Simulation summary

Task: estimate the DFT-PBE result for Ba$_3$PbS (space group R$\bar{3}$c).
Answer: formation energy -1.13 eV/atom

Q: What does DFT-HSE06 give for ilmenite NaNbO$_3$?
A: The volume is 12.9 Å³/atom.
In the lab, NaNbO3 (R-3) shows a volume of 12.83 Å³/atom (diffraction).

Q: What does DFT-r2SCAN give for BaB$_4$O$_7$ (space group Pmn2$_1$)?
A: The formation energy is -2.81 eV/atom.

Q: What does DFT-r2SCAN give for Cs$_4$BSe$_2$I$_3$ (space group C2/m)?
A: The density is 4.06 g/cm³, the energy above competing phases is 44 meV/atom and the cohesive energy is 3.12 eV/atom.